Simulation summary

Within LAK, the Au-Li compound Au₅Li₄ in I4/mmm (remark: doubtful: it includes the strain energy of another functional's geometry) is found to have an enthalpy of formation of -0.36 eV per atom. Within MACE-MPA-0 (machine-learned potential), TaV2C in Cmcm is found to have an enthalpy of formation of -0.30 eV per atom. Na₄HClBr₂ in P2/m was studied in DFT (r2SCAN), where its enthalpy of formation equals -1.50 eV per atom. VCrN (vanadium chromium nitride) in P-31m was studied in SevenNet-l3i5 (machine-learned potential), where its enthalpy of formation equals -0.72 eV per atom. Within rVV10, C₅H₈O₃ in C2/c is found to have an enthalpy of formation of -0.52 eV per atom. Cr2Ta2C3 in C2/m was studied in DFT (PBEsol), where its enthalpy of formation equals -0.48 eV per atom. Within DFT (PBEsol), Ta2Mo4C3 in C2/m (C2/m order with 44% unlike pairs) is found to have an enthalpy of formation of -0.31 eV per atom. YbRuS₃ (ytterbium ruthenium sulfide) in Pnma was studied in r²SCAN+rVV10 (remark: doubtful: it includes the strain energy of another functional's geometry), where its enthalpy of formation equals -1.28 eV per atom. WMo₂Si₂C₅ in P3m1 was studied in DFT-LDA, where its enthalpy of formation equals 0.34 eV per atom. Within RPA@r²SCAN, ScB2 in Cmcm (remark: doubtful: it includes the strain energy of another functional's geometry) is found to have an enthalpy of formation of -0.36 eV per atom. Measurements on ScB2 (P6/mmm) find a formation enthalpy of -307 kJ/mol (298 K, solute-solvent drop calorimetry). Within DFT (r2SCAN), lead metaborate in Cccm is found to have an enthalpy of formation of -2.17 eV per atom. In the lab, PbB2O4 (phase not stated) shows a formation enthalpy of -372 kcal/mol (polycrystal, 298 K, solution calorimetry). Within r²SCAN+D4, silicon disulfide in P6₃22 is found to have an enthalpy of formation of -0.51 eV per atom. In the lab, SiS2 (Ibam) shows a formation enthalpy of -250.6 kJ/mol (298 K). Within rVV10, C₁₈H₁₂N₂Te₂ in C2 is found to have an enthalpy of formation of 0.05 eV per atom. Within DFT (PBEsol), CdAl2C in P63/mmc is found to have an enthalpy of formation of 0.05 eV per atom. scandium(III) selenide in Pnma was studied in rev-vdW-DF2, where its enthalpy of formation equals -1.67 eV per atom. Within vdW-DF-C09, the Zn-Sc-Pd compound Zn₂ScPd₃ in P4/mmm is found to have an enthalpy of formation of -0.71 eV per atom. Within DFT-LDA, AuInSe2 in R-3m is found to have an enthalpy of formation of -0.21 eV per atom. Within DFT (PBEsol), the Sc-Rh-Al compound ScRh₄Al₃ in Pmmm is found to have an enthalpy of formation of -1.06 eV per atom. Within vdW-DF3-opt1, GeAs₄S₇ in P-3m1 is found to have an enthalpy of formation of -0.25 eV per atom. Within DFT-LDA, Y₂ZnSnN₄ (yttrium zinc tin nitride) in Pm (remark: doubtful: it includes the strain energy of another functional's geometry) is found to have an enthalpy of formation of -0.94 eV per atom. Within DFT-LDA, the Ti-Cu compound Ti₂Cu₇ in Fmmm (remark: doubtful: it includes the strain energy of another functional's geometry) is found to have an enthalpy of formation of -0.05 eV per atom. Cd4ZnHgSe6 in P1 was studied in SevenNet-0+D3(BJ) (machine-learned potential), where its enthalpy of formation equals -0.52 eV per atom. nickel germanide in F-43m was studied in RPA@r²SCAN, where its enthalpy of formation equals 0.45 eV per atom. Within AM05, PbCdSSe in Cm (remark: doubtful: it includes the strain energy of another functional's geometry) is found to have an enthalpy of formation of -0.47 eV per atom. SrCu₂S₂ (strontium copper sulfide) in P-3m1 was studied in MS0, where its enthalpy of formation equals -0.93 eV per atom. Within DFT (r2SCAN), LaZrSbO6 in P312 is found to have an enthalpy of formation of -2.99 eV per atom. Within r²SCAN+SOC, the Sc-Ta-Zn compound ScTaZn₄ in P6₃mc is found to have an enthalpy of formation of -0.14 eV per atom. Within PET-OMat-S (machine-learned potential), Ga₃B₂Sb₅ in I-4m2 is found to have an enthalpy of formation of 0.19 eV per atom. Within PET-MAD-S 1.6 (machine-learned potential), CaYCu2Ga4 in Amm2 is found to have an enthalpy of formation of -0.50 eV per atom. RbKZrCl₆ (rubidium potassium zirconium chloride) in I-4 was studied in LAK, where its enthalpy of formation equals -2.33 eV per atom. Within hybrid DFT (HSE06), Ba₂SrI₆ (barium strontium iodide) in P-62m is found to have an enthalpy of formation of -2.04 eV per atom. Sc₂PAlO₆ in R3 was studied in DFT (r2SCAN), where its enthalpy of formation equals -3.04 eV per atom.